Calculated properties

At the r2SCAN+U level, the rhombohedral InCr2W2O3F9 (10-11) surface (#155) (remark: may be polar) shows a surface energy σ of 1.0 J/m^2.
According to DFT (r2SCAN), Zn4Ge5As6Te (F-43m) has an energy relative to competing phases of 39 meV/atom and an electronic density of states at the Fermi level N(EF) of 0.01 per eV per atom.
According to hybrid DFT (HSE06), orthorhombic BiFeO3 has a magnetization M of 0.0 μ_B/atom. As measured, BiFeO3 (perovskite) has a saturation moment per atom of 0.01 μB (in a saturating field, 5 K, weak ferromagnetism of canted antiferromagnet, epitaxial film, SQUID magnetometry).
According to r2SCAN+rVV10, Li2BeSiO4 (I-4) has a cell volume per atom of 9 A^3/atom. As measured, Li2BeSiO4 (Pc) has a volume of 8.88 Å³/atom (diffraction).
At the r2SCAN+U level, K2Cu3Ni2F15 (R-3m) shows a largest local moment of 1.55 Bohr magnetons and a spontaneous magnetization of 0.00 T.
At the DFT (r2SCAN) level, tetragonal MgInO2 (#131) shows a calculated energy gap of 0.7 eV.
According to DFT (r2SCAN), orthorhombic Al2IrO5 (#52) has a density of 7.13 g/cc, an energy relative to competing phases of 190 meV/atom and a cohesive energy per atom of 5.80 eV atom⁻¹.
At the r2SCAN+rVV10 level, Sr12Pb4Po3Te13 (R3m) (no spin) shows a heat of formation of -1.6 eV atom⁻¹.
According to r2SCAN+rVV10, the tetragonal Y2Rh3AuHg2 (112) surface (#115) has a work function Φ of 4.0 eV.
At the DFT (r2SCAN) level, tetragonal Cs4AuSn3 (#82) shows a heat of formation of -0.4 eV atom⁻¹.
At the r2SCAN+U level, rhombohedral CrOsTcO6 (#146) shows a largest local moment of 2.36 Bohr magnetons and a spontaneous magnetization of 0.34 T.
According to r2SCAN+rVV10, orthorhombic NdTiTe3 (#63) has a heat of formation of -1.0 eV atom⁻¹.
According to DFT (r2SCAN), monoclinic BaB3C2N (#15) has a density of 3.68 g/cc, an energy relative to competing phases of 7 meV/atom, a cohesive energy per atom of 6.45 eV atom⁻¹ and an electronic density of states at the Fermi level N(EF) of 0.02 per eV per atom.
At the r2SCAN+rVV10 level, tetragonal PdGa2Se4 (#136) shows a magnetization M of 0.0 μ_B/atom.
According to G0W0@r2SCAN, rhombohedral Ba2V3(PF6)F18 (#148) (start: r²SCAN) has a lowest direct Eg^QP (G0W0 from r2SCAN) of 8.12 eV and a lowest direct bandgap relative to the fundamental bandgap (one-shot GW from r2SCAN) of 0.00 eV.
At the DFT (r2SCAN) level, monoclinic V2OS3 (#11) shows a density of 3.34 g/cc, an energy relative to competing phases of 76 meV/atom and a cohesive energy per atom of 4.88 eV atom⁻¹.
According to DFT (r2SCAN), the orthorhombic Ti4MnN2 (011) surface (#63) has a work function Φ of 3.2 eV.
According to r2SCAN+rVV10, monoclinic GaSiAsO5 (#14) has a heat of formation of -2.1 eV atom⁻¹.
At the DFT (r2SCAN) level, monoclinic Ba4Zn3Fe2Si3O16 (#4) shows a largest local moment of 3.50 Bohr magnetons, a spontaneous magnetization of 0.00 T and an energy gain of the FM state over the most stable alternative spin configuration of -366 meV per magnetic atom.
At the DFT (r2SCAN) level, cubic Cs2ScInF6 (#225) shows a heat of formation of -3.3 eV atom⁻¹.
At the DFT (r2SCAN) level, tetragonal Co4Ni4Pt (#139) shows a density of 10.95 g/cc, an energy relative to competing phases of 34 meV/atom, a cohesive energy per atom of 4.83 eV atom⁻¹ and an electronic density of states at the Fermi level N(EF) of 0.89 per eV per atom.
According to r2SCAN+U, monoclinic Ni2IrO5 (#15) has a cell volume per atom of 10 A^3/atom.
At the DFT (r2SCAN) level, tetragonal LiGaTe2 (#92) shows a cell volume per atom of 31 A^3/atom.
At the DFT (r2SCAN) level, orthorhombic Rb2NiAs2 (#63) shows a calculated energy gap of 0.5 eV.